FeMn2Se3 (space group No. 193)
functional: r2SCAN+rVV10
max. atomic moment: 4.30 μB
μ_0M: 0.00 T
min(E_non-FM) − E_FM: -153 meV per magnetic atom

Gd(OH)2Cl·H2O (space group No. 12)
functional: r2SCAN+rVV10
max. atomic moment: 6.89 μB
μ_0M: 0.00 T
min(E_non-FM) − E_FM: -1 meV per magnetic atom

MnGeN2 (space group No. 33)
functional: r2SCAN
max. atomic moment: 3.86 μB
μ_0M: 0.00 T
min(E_non-FM) − E_FM: -224 meV per magnetic atom
experimental value: ordered moment 3.5 μB (for Mn, 298 K)

OsMn (space group No. 62)
functional: r2SCAN
max. atomic moment: 3.20 μB
μ_0M: 0.00 T
magnitude of the spin polarization at the Fermi level: 0.0 %
min(E_non-FM) − E_FM: -209 meV per magnetic atom

Mn2CO6Se (space group No. 31)
functional: r2SCAN+U
max. atomic moment: 4.21 μB
μ_0M: 0.00 T
min(E_non-FM) − E_FM: -19 meV per magnetic atom

GdBiI5Br (space group P1)
functional: r2SCAN+rVV10
remark: the magnetic order is undecided
max. atomic moment: 6.98 μB
μ_0M: 0.24 T
min(E_non-FM) − E_FM: 0.0 meV per magnetic atom

FeCrB2O6 (space group No. 14)
functional: r2SCAN+U
max. atomic moment: 4.05 μB
μ_0M: 0.00 T
min(E_non-FM) − E_FM: -58 meV per magnetic atom

tetragonal CoRh2Sb
functional: r2SCAN+rVV10
max. atomic moment: 1.96 μB
μ_0M: 0.44 T
magnitude of the spin polarization at the Fermi level: 7 %
min(E_non-FM) − E_FM: 113 meV per magnetic atom
experimental value: ordered moment 2.24 μB (tetragonal D022 Heusler, single crystal, for Co, 10 K, single-crystal neutron diffraction), saturation moment per atom 0.65 μB (tetragonal D0_22 Heusler, single crystal, 2 K, magnetometry)

HeFe2F6 (space group No. 225)
functional: HSE06
max. atomic moment: 4.12 μB
μ_0M: 0.00 T
min(E_non-FM) − E_FM: -155 meV per magnetic atom

Mo2FeO6 (space group No. 113)
functional: r2SCAN+U
max. atomic moment: 3.95 μB
μ_0M: 0.00 T
min(E_non-FM) − E_FM: -75 meV per magnetic atom

Ni3Fe2La (space group No. 65)
functional: r2SCAN
max. atomic moment: 2.89 μB
μ_0M: 0.83 T
magnitude of the spin polarization at the Fermi level: 57 %
min(E_non-FM) − E_FM: 27 meV per magnetic atom

Fe5B2P (space group No. 140)
functional: PBE
max. atomic moment: 1.96 μB
μ_0M: 1.30 T
magnitude of the spin polarization at the Fermi level: 39 %
min(E_non-FM) − E_FM: 19 meV per magnetic atom
experimental value: ordered moment 1.73 μB (tetragonal, for Fe, magnetization), net moment 1.07 μB/atom (with about 12% of the phosphorus replaced by boron, at 2 K, by magnetometry, on a single crystal)

Ti4VMn6Co (space group R-3m)
functional: r2SCAN
max. atomic moment: 2.86 μB
μ_0M: 0.72 T
magnitude of the spin polarization at the Fermi level: 17 %

RuTlO3 (space group No. 167)
functional: r2SCAN
max. atomic moment: 1.35 μB
μ_0M: 0.00 T
min(E_non-FM) − E_FM: -253 meV per magnetic atom

CrNa2Cl4 (space group No. 12)
functional: r2SCAN+rVV10
max. atomic moment: 3.43 μB
μ_0M: 0.00 T
min(E_non-FM) − E_FM: -8 meV per magnetic atom

MgVO2 (space group R-3m)
functional: r2SCAN+rVV10
max. atomic moment: 2.07 μB
μ_0M: 0.00 T
min(E_non-FM) − E_FM: -358 meV per magnetic atom